DFT results

cubic zinc oxide in F-43m, cubic / LDA / volume 11 Å³/atom; vs measured: ZnO (P63mc): volume = 11.90 Å³/atom (293 K, diffraction)
hexagonal SbTaBi2Br2 in P-6m2, hexagonal / optB88-vdW / volume 27 Å³/atom
B2 MnZn / PBEsol (remark: not the ground state) / volume 13 Å³/atom; vs measured: volume = 14.47 Å³/atom (diffraction)
rock-salt ZrN in Fm-3m / LDA / volume 11 Å³/atom; vs measured: volume = 11.99 Å³/atom (diffraction)
NbMo3 in Cmmm, +1% uniaxial strain along [010] / PBEsol / volume 16 Å³/atom
monoclinic CuCo2GaO4 in C2/m, monoclinic, (100) in-plane biaxial strain of +0.8% / LDA / volume 10 Å³/atom
TiW4Ru5 in P4/mmm, +2.4% biaxial strain in the (001) plane / revTPSS / volume 15 Å³/atom
trigonal Na2PtC2 in P-3m1, trigonal / LDA / volume 17 Å³/atom